DFT results

Cd$_{2}$MgTe$_{3}$ (Imm2)
functional: PBE0@PBE
computed largest spacing between adjacent energy levels near the Fermi level: 2.810 eV
computed ε(lowest unoccupied) − ε(highest occupied): 2.810 eV

Cd2SSe (P3m1)
functional: HSE06@PBE
computed largest spacing between adjacent energy levels near the Fermi level: 1.691 eV
computed ε(lowest unoccupied) − ε(highest occupied): 1.691 eV

SnMgO$_{2}$ (Pm), neutral Mg monovacancy (VMg) (site 1 of 3), 24-atom host supercell
functional: PBE0@PBE
computed largest spacing between adjacent energy levels near the Fermi level: 2.317 eV
computed ε(lowest unoccupied) − ε(highest occupied): 2.317 eV

ordered SnS$_{1.5}$Se$_{0.5}$ (Ima2), P at the Se position (PSe), on 1 of 4 sublattice sites
functional: PBEsol
computed largest spacing between adjacent energy levels near the Fermi level: 0.394 eV
computed ε(lowest unoccupied) − ε(highest occupied): 0.000 eV

ordered Mo$_{0.5}$W$_{0.5}$Se$_{2}$, 2D sheet
functional: r²SCAN
computed largest spacing between adjacent energy levels near the Fermi level: 1.681 eV
computed ε(lowest unoccupied) − ε(highest occupied): 1.681 eV

In$_{2}$GaP$_{2}$As (P3m1), Cd at the Ga position (CdGa), on 1 of 4 sublattice sites
functional: LDA
computed largest spacing between adjacent energy levels near the Fermi level: 0.301 eV
computed ε(lowest unoccupied) − ε(highest occupied): 0.000 eV

GeSb$_{2}$Te$_{4}$, 2D sheet
functional: LDA
computed largest spacing between adjacent energy levels near the Fermi level: 0.249 eV
computed ε(lowest unoccupied) − ε(highest occupied): 0.249 eV

BiCo$_{2}$Zr$_{2}$Sb (R3m), Sn at the Bi position (SnBi), on 1 of 4 sublattice sites
functional: PBE
computed largest spacing between adjacent energy levels near the Fermi level: 0.919 eV
computed ε(lowest unoccupied) − ε(highest occupied): 0.000 eV

Sb2SSeI2 (Pmc21), Te substituting for Se, 1 in 4
functional: HSE06@PBE
computed largest spacing between adjacent energy levels near the Fermi level: 1.733 eV
computed ε(lowest unoccupied) − ε(highest occupied): 1.733 eV

ordered Zn$_{0.5}$Cd$_{0.5}$Te (P$\bar{4}$m2), Hg at the Zn position (HgZn), on 1 of 8 sublattice sites
functional: LDA
computed largest spacing between adjacent energy levels near the Fermi level: 0.709 eV
computed ε(lowest unoccupied) − ε(highest occupied): 0.709 eV

ordered WS$_{0.75}$Se$_{1.25}$ (P3m1)
functional: HSE06@PBE
computed largest spacing between adjacent energy levels near the Fermi level: 1.170 eV
computed ε(lowest unoccupied) − ε(highest occupied): 1.170 eV

beta-BiI, Se at the I position (SeI) (site 1 of 2), on 1 of 12 sublattice sites
functional: PBE+D3(BJ)
computed largest spacing between adjacent energy levels near the Fermi level: 0.435 eV
computed ε(lowest unoccupied) − ε(highest occupied): 0.000 eV
experiment: undoped BiI (C2/m): band gap 0.09 eV (ARPES)

AlP (I$\bar{4}$m2), Pb at the Al position (PbAl), 6.25% Pb-doped, under -0.8% (001) epitaxial strain
functional: B3LYP
computed largest spacing between adjacent energy levels near the Fermi level: 1.500 eV
computed ε(lowest unoccupied) − ε(highest occupied): 0.000 eV
experiment: undoped AlP (F-43m): band gap 2.45 eV (300 K, indirect)

SnHfSi$_{2}$O$_{8}$ (I$\bar{4}$m2)
functional: PBEsol
computed largest spacing between adjacent energy levels near the Fermi level: 2.858 eV
computed ε(lowest unoccupied) − ε(highest occupied): 2.858 eV

Ga2TeSe (P-6m2)
functional: HSE06+D3(BJ)
computed largest spacing between adjacent energy levels near the Fermi level: 0.800 eV
computed ε(lowest unoccupied) − ε(highest occupied): 0.800 eV
experiment: GaTe0.5Se0.5 (alloy, monoclinic, C2/m): band gap 1.8 eV (nanostructure, photoluminescence)

ordered AlAs$_{0.5}$Sb$_{0.5}$ (P3m1)
functional: HSE06
computed largest spacing between adjacent energy levels near the Fermi level: 1.025 eV
computed ε(lowest unoccupied) − ε(highest occupied): 1.025 eV

GaAlN2 (R-3m), neutral Al vacancy, 32-atom cell
functional: r²SCAN
computed largest spacing between adjacent energy levels near the Fermi level: 1.962 eV
computed ε(lowest unoccupied) − ε(highest occupied): 0.000 eV

SnSSe, sheet
functional: HSE06
computed largest spacing between adjacent energy levels near the Fermi level: 1.718 eV
computed ε(lowest unoccupied) − ε(highest occupied): 1.718 eV

Cd$_{4}$SSe$_{2}$Te (Pm)
functional: PBE
computed largest spacing between adjacent energy levels near the Fermi level: 0.265 eV
computed ε(lowest unoccupied) − ε(highest occupied): 0.265 eV

wulfenite (MoPbO$_{4}$) (I4$_{1}$/a)
functional: PBE0
computed largest spacing between adjacent energy levels near the Fermi level: 4.562 eV
computed ε(lowest unoccupied) − ε(highest occupied): 4.562 eV

CaCl$_{2}$ (Fm$\bar{3}$m)
functional: PBE0@PBE
computed largest spacing between adjacent energy levels near the Fermi level: 7.219 eV
computed ε(lowest unoccupied) − ε(highest occupied): 7.219 eV
experiment: CaCl2 (Pnnm): band gap 10.5 eV (single crystal, XPS and quantum yield)

ordered MoS$_{0.5}$Se$_{1.5}$ (P3m1)
functional: GFN1-xTB (tight binding)
remark: doubtful: it relaxed to a cell whose proportions differ from the given one's by over 8%
computed largest spacing between adjacent energy levels near the Fermi level: 0.803 eV
computed ε(lowest unoccupied) − ε(highest occupied): 0.803 eV

ilmenite NbNaO$_{3}$, neutral Nb-on-Na antisite (NbNa), 40-atom host supercell
functional: PBE
computed largest spacing between adjacent energy levels near the Fermi level: 2.825 eV
computed ε(lowest unoccupied) − ε(highest occupied): 0.250 eV
experiment: undoped NbNaO3 (Pbcm): band gap 3.4 eV (approximate typical value)

CrLiO$_{2}$ (C2/m)
functional: r²SCAN0
computed largest spacing between adjacent energy levels near the Fermi level: 6.388 eV
computed ε(lowest unoccupied) − ε(highest occupied): 6.388 eV
maximum local spin moment: 2.481 μB
experiment: CrLiO2 (R-3m): ordered moment 2.68 μB (for Cr, neutron diffraction)